Simulation summary

- B20 NiSi in P213, +2.4% uniaxial strain along [111]: r2SCAN (remark: without LO-TO splitting) highest zone-center phonon 387 cm-1 [observed: NiSi (Pnma): highest zone-centre phonon 398 cm⁻¹ (film, Raman scattering at room temperature)]
- rock-salt CaO: r2SCAN (remark: without LO-TO splitting) highest zone-center phonon 292 cm-1 [observed: highest zone-centre phonon 295 cm⁻¹ (infrared dielectric response)]
- FeCo3Pt2 in P2/m: r2SCAN lowest optical phonon at the zone centre (negative if imaginary) 73.30 cm⁻¹
- Al₃RuTa₂ in R3̄m, No. 166: LDA volume 14.8 Å³/atom
- antiperovskite Cr₃GaN: PET-OMAD-S (machine-learned potential) volume 10.8 Å³/atom
- BaGe₆Pt₂Sr in Amm2, No. 38, uniaxial ε_[001] = -1.5%, ε⊥ = 0: r2SCAN lowest optical phonon at the zone centre (negative if imaginary) 84.29 cm⁻¹
- BiInPb₂S₅ in Cmc2₁, No. 36: GAM (remark: doubtful: it relaxed to a cell whose proportions differ from the given one's by over 8%) electron effective mass 0.33 m_e
- LaB2C2 in I4/mcm: HSE06 formation energy -0.51 eV/atom
- Cu3Au-type Cu₃Pt, +1.2% biaxial strain parallel to (001): r²SCAN-L calculated band gap 0.00 eV [observed: unstrained Cu3Pt (ordered L1_2, Pm-3m): band gap 0 eV (metallic, no gap)]
- Ba2HFCl2 in P-4m2: r2SCAN density 4.340 g/cm³, mean distance to the nearest neighbour 2.843 Å, lattice constant a 4.406 Å, lattice constant c 7.206 Å, mean distance from the Ba site to its 4 nearest neighbours 2.651 Å
- Al₃Sc₂Zn in R3̄m, No. 166: PET-OMat-S (machine-learned potential) formation energy -0.47 eV/atom
- NbRuNiAl in I-4m2, at 2 GPa: r2SCAN density of states within about 0.2 eV of the Fermi level 0.594 states/eV per atom, mean Fermi velocity 2.462 10⁵ m/s
- Al₂InP₃ in Imm2, No. 44, under biaxial strain of +2.4% in the (001) plane, other dimensions fixed: GFN1-xTB (tight binding) energy relative to the unstrained cell 11.99 meV/atom, mean in-plane stress, positive in tension 3.305 GPa
- CrF₆Ni in R3̄, No. 148: r²SCAN+rVV10 largest spin moment on one atom 1.823 μB
- Bi₂S₂Te in C2/m, No. 12: HSE06+D3(BJ) calculated band gap 1.64 eV
- Mg2Hg2RhNi in C2: PET-OMat-S (machine-learned potential) bulk modulus 78 GPa
- CdCl₆CsY in P312, No. 149, at the lattice parameters of CsYCdBr₆: r2SCAN (remark: without LO-TO splitting) highest zone-center phonon 243 cm-1
- AlCuV₂ in P4/mmm, No. 123: HSE06 formation energy -0.16 eV/atom
- C₂MoN₂Ti₃ in Cmmm, No. 65: r²SCAN+SOC volume 9.8 Å³/atom
- GeHgRb₂Se₄ in I4̄2m, No. 121, under biaxial strain of -1.5% in the (100) plane, other dimensions fixed: M06-SX calculated band gap 2.74 eV
- COTa₂ in P3m1, No. 156: HSE03 (remark: without LO-TO splitting) highest zone-center phonon 720 cm-1
- B₄CoFe₄Ni in C2/m, No. 12: PBEsol+SOC magnetic moment 0.81 μB/atom
- GeSiSn in C2/m, No. 12, under biaxial strain of -2.4% in the (100) plane, other dimensions fixed: HSE06 (remark: without LO-TO splitting) highest zone-center phonon 478 cm-1
- Bi₂OS₂ in P4/nmm, No. 129, +2% biaxial strain parallel to (001): LDA calculated band gap 0.81 eV [observed: Bi2OS2 (P4/nmm): optical gap 0.99 eV (from a Tauc plot that assumes a direct transition, at an unstated temperature, by diffuse reflectance, on a powder)]